Calculated properties

Crystal	Symmetry	Case	experiment	Theory	Result
PtSnSe$_4$	-	free-standing 2D crystal, under an in-plane biaxial strain of +2%	-	PBEsol	mean distance to the nearest neighbour 2.552 Å; height between the outermost atoms 2.934 Å; shortest distance from Pt to its first shell of neighbours 2.515 Å; longest distance from Pt to its first shell of neighbours 2.524 Å
Nb	-	-	plasma energy 7.91 eV (from infrared Drude fit, optical), product of resistivity and mean free path 3.72 10⁻¹⁶ Ω m² (the material constant of Mayadas et al.)	LDA	density of states within about 0.2 eV of the Fermi level 1.469 states/eV per atom; mean Fermi velocity 5.767 10⁵ m/s; Drude plasma energy (mean over directions) 9.646 eV; resistivity times mean free path, ρλ (mean over directions) 3.766 10⁻¹⁶ Ω m²
WNb$_2$CN$_2$	Ima2, No. 46	-	-	SevenNet-l3i5 (machine-learned potential)	volume 11.1 Å³ per atom
CsCl-type MnNi	-	at 4 GPa	MnNi (Pm-3m) at ambient pressure: volume 13.23 Å³/atom (diffraction)	r2SCAN	volume 12.1 Å³ per atom
pyrochlore Lu2Hf2O7	Fd-3m	-	-	PBEsol	volume 12.2 Å³ per atom
HfZr3C4	P-43m	-	-	PET-OMAD-S (machine-learned potential)	volume 16.0 Å³ per atom
Sn$_2$CuAg$_5$	Pm, No. 6	-	-	PET-OMat-S (machine-learned potential)	formation energy 0.01 eV per atom
SnPbAl$_2$Mn$_2$	P4mm, No. 99	-	-	MACE-MPA-0 (machine-learned potential)	shear modulus (Hill average) 37.50 GPa; Young's modulus (Hill average) 94.49 GPa; elastic constant C11 123.0 GPa; elastic constant C12 15.07 GPa; elastic constant C13 46.16 GPa; elastic constant C33 139.3 GPa